Computed values

| formula | symmetry | case | theory | remark | result | measured |
|---|---|---|---|---|---|---|
| orthorhombic CsSnI$_{3}$ (cesium tin iodide) | Pnma | - | r2SCANh | it relaxed far from the starting structure | calculated energy band gap 1.22 eV | - |
| hexagonal BaMnO$_{3}$ (barium manganite) | P6$_{3}$mc | using the r2SCAN+U-optimized structure | G0W0@r2SCAN with spin-orbit coupling | - | calculated energy band gap 3.91 eV | - |
| TbScO3 | Pnma | on the r2SCAN structure | r2SCAN with independent particles and HSE06's gap, where absorption reaches 1 per μm | 4f levels left out | calculated optical bandgap 6.44 eV | TbScO3 (Pnma): band gap 5.61 eV (film, ellipsometry) |
| body-centered cubic sodium | - | - | MS2 | - | volume 36.9 Å³ per atom | volume 37.71 Å³/atom (5 K, diffraction) |
| orthorhombic Si$_{2}$ON$_{2}$ (disilicon dinitride oxide) | Cmc2$_{1}$ | - | LAK | - | formation energy from the elements -1.79 eV atom⁻¹ | formation enthalpy -888 kJ/mol (powder, 298.15 K, Knudsen-cell mass spectrometry) |
| L12 Cu3Au | Pm-3m | - | DFT-HSE06 | - | isotropic shear modulus 42.7 GPa; tensile modulus (isotropic) 116 GPa; isotropic transverse contraction ratio 0.357; elastic modulus C$_{11}$ 164 GPa; elastic modulus C$_{12}$ 121 GPa; elastic modulus C$_{13}$ 121 GPa | C11 190.7 GPa (single crystal), C12 138.3 GPa (fcc, single crystal, ordered); Cu3Au (fcc, Fm-3m): Young's modulus 114.74 GPa (polycrystal) |
| olivine LFP | - | - | LAK | - | formation energy from the elements -2.28 eV atom⁻¹ | formation enthalpy -1616 kJ/mol, or -2.393 eV/atom (triphylite, 298 K) |
| V2GeC | P63/mmc | - | HSEsol | - | a 2.971 Å; c lattice constant 11.741 Å | a = 3, c = 12.25 Å (MAX phase) |
| TbFeO3 | Pnma | - | DFT-PBEsol | - | formation energy from the elements -2.49 eV atom⁻¹ | formation enthalpy -1384 kJ/mol (compiled experimental thermochemistry) |
| CsCl-type AuEr | - | - | PET-OMat (a learned potential that was trained on PBE), at its own relaxed structure and not DFT's | - | formation energy from the elements -0.90 eV atom⁻¹ | - |
| 1T-titanium disulfide | P$\bar{3}$m1 | - | DFT-PBE | - | formation energy from the elements -1.30 eV atom⁻¹ | formation enthalpy -407 kJ/mol, or -1.406 eV/atom (powder, thermochemical tables of Kubaschewski et al.) |
| cubic Cu$_{2}$InMn | Fm$\bar{3}$m | - | DFT-PBE | - | formation energy from the elements 0.09 eV atom⁻¹ | - |
| monoclinic AsK$_{3}$S$_{11}$Ta$_{2}$ | Cc | using the r²SCAN-relaxed structure | DFT-HSE06 | - | calculated energy band gap 2.78 eV | optical gap 2.21 eV (powder, electronic absorption spectroscopy) |
| orthorhombic SbSBr (antimony sulfobromide) | Pnma | - | vdW-DF3-opt2 | - | volume 26.4 Å³ per atom | volume 26.18 Å³/atom (diffraction) |
| tetragonal sodium thioantimonate | - | - | DFT (LDA) | - | frequency of the highest optical mode at Γ with LO–TO splitting 391 cm⁻¹ | - |
| B20 GeRu | - | - | r2SCANh | - | formation energy from the elements -0.36 eV atom⁻¹ | - |